Computed values

tetragonal Mn4Ni4Be2P [P4/nmm] by r²SCAN+rVV10 → atomic volume 11 Å3/atom
tetragonal La3Cr2N6 [I4/mmm], spin-unpolarized by PBE → atomic volume 13 Å3/atom
rhombohedral Cs2RbAg3Sb2 [R-3m] by r²SCAN → atomic volume 37 Å3/atom
rhombohedral rhodium oxyhydroxide [R3m] by optB86b-vdW → atomic volume 9 Å3/atom
cubic iron dioxide [Pa-3] by r²SCAN+U → atomic volume 10 Å3/atom; vs measured: FeO2 (P1): volume = 14.21 Å³/atom (diffraction)
orthorhombic lithium dititanate [Ccc2] by PBE → atomic volume 14 Å3/atom
rhombohedral Ni3V2S6 [R-3] by r²SCAN → atomic volume 15 Å3/atom
tetragonal MnCrAsO6 [P-421m] by PBE+U → atomic volume 10 Å3/atom
monoclinic Ba4NI2Cl3 [C2] by r²SCAN → atomic volume 38 Å3/atom
tetragonal CsICl [I4/mmm] by r²SCAN → atomic volume 46 Å3/atom
cubic Sc2PdPb [Fm-3m] by PBE → atomic volume 21 Å3/atom
Sc2Al2CO4 [R3m] by r²SCAN+rVV10 → atomic volume 11 Å3/atom
Ag3Au5S4 [P1] by r²SCAN+rVV10 → atomic volume 20 Å3/atom
tetragonal SrLaTiO4 [P4/nmm] by r²SCAN → atomic volume 14 Å3/atom
monoclinic Ba2HfTiSe6 [Cm] by r²SCAN+rVV10 → atomic volume 27 Å3/atom
BiCrO3 [R-3] by r²SCAN+U → atomic volume 15 Å3/atom; vs measured: BiCrO3 (C2/c): volume = 11.79 Å³/atom (130 K, diffraction)
monoclinic Sb2Se2S [P21/m] by r²SCAN+rVV10 → atomic volume 27 Å3/atom
monoclinic SiI2F2 [P21/m] by r²SCAN+D4 → atomic volume 34 Å3/atom
cubic Cs2ReBr6 [Fm-3m] by r²SCAN+rVV10 → atomic volume 33 Å3/atom
triclinic Fe4Br2Cl13 [P1] by r²SCAN+rVV10 → atomic volume 25 Å3/atom
hexagonal tellurium [P6/mmm] by PBE → atomic volume 31 Å3/atom; vs measured: Te (P3121): volume = 33.94 Å³/atom (diffraction)
triclinic Tl2Cr3F9 [P1] by r²SCAN+U → atomic volume 15 Å3/atom
cubic vanadium [Im-3m] by PBE → atomic volume 13 Å3/atom; vs measured: volume = 13.86 Å³/atom (diffraction)
trigonal Pb2(BO3)Br [P321] by r²SCAN+rVV10 → atomic volume 20 Å3/atom